Computed values

A free-standing 2D crystal of SnSSe was studied in PBEsol, where its harmonic mean of the directional hole effective masses equals 0.381 m_0.
Within r2SCAN, triclinic TiSi<sub>2</sub>GeO<sub>8</sub> (P-1) (lattice parameters set to SnSi<sub>2</sub>GeO<sub>8</sub> values) is found to have a harmonic mean of the directional hole effective masses of 1.510 m_0.
Within vdW-DF-C09, monoclinic SnGeBi<sub>4</sub>S<sub>8</sub> (C2/m) is found to have a harmonic mean of the directional hole effective masses of 0.166 m_0.
Within PBE, InGa7P5As3 (Cm) (+2% uniaxial strain along [010], other dimensions held) is found to have a harmonic mean of the directional hole effective masses of 0.136 m_0, a strain energy per atom of 3.406 meV per atom and a uniaxial normal stress (compression negative) of 2.516 GPa.
Within r2SCAN+D3(BJ), beta-Hg<sub>3</sub>K<sub>2</sub>Ge<sub>2</sub>S<sub>8</sub> is found to have a harmonic mean of the directional hole effective masses of 0.792 m_0.
Within mBJ, LuAlTa2O8 (P2) is found to have a harmonic mean of the directional hole effective masses of 2.323 m_0.
monoclinic Y<sub>2</sub>La<sub>2</sub>N<sub>3</sub>F<sub>3</sub> (Pm) (+1.6% uniaxial deformation along [001]) was studied in PBE, where its harmonic mean of the directional hole effective masses equals 1.289 m_0, its strain energy per atom equals 1.293 meV per atom and its uniaxial normal stress (compression negative) equals 1.574 GPa.
In experiments on unstrained MoS2 (2H, P63/mmc), the hole mass is 0.8 m_e (in the basal plane, 20 K, ARPES). 3R-MoS<sub>2</sub> (R3m) (shear strain of +2.25% between the [0001] and [11-20] directions) was studied in LDA (VWN), where its harmonic mean of the directional hole effective masses equals 0.686 m_0.
trigonal Ti<sub>2</sub>HfPb<sub>3</sub>O<sub>9</sub> (P-3m1) was studied in optB86b-vdW, where its harmonic mean of the directional hole effective masses equals 0.515 m_0.
Within r2SCAN, monoclinic Zn<sub>2</sub>As<sub>2</sub>O<sub>7</sub> (C2/m) (+2% uniaxial deformation along [010]) is found to have a harmonic mean of the directional hole effective masses of 1.645 m_0, a strain energy per atom of 1.449 meV per atom and a uniaxial normal stress (compression negative) of 1.960 GPa.
Experimentally, InP (P63mc) has a hole mass of 0.25 m_e (nanostructure, in the basal plane, magneto-photoluminescence up to 29 T). Within PBE, wurtzite InP (P6<sub>3</sub>mc) is found to have a harmonic mean of the directional hole effective masses of 0.125 m_0.
Within vdW-DF-C09, trigonal Bi<sub>4</sub>SnTe<sub>7</sub> (P-3m1) is found to have a harmonic mean of the directional hole effective masses of 0.074 m_0.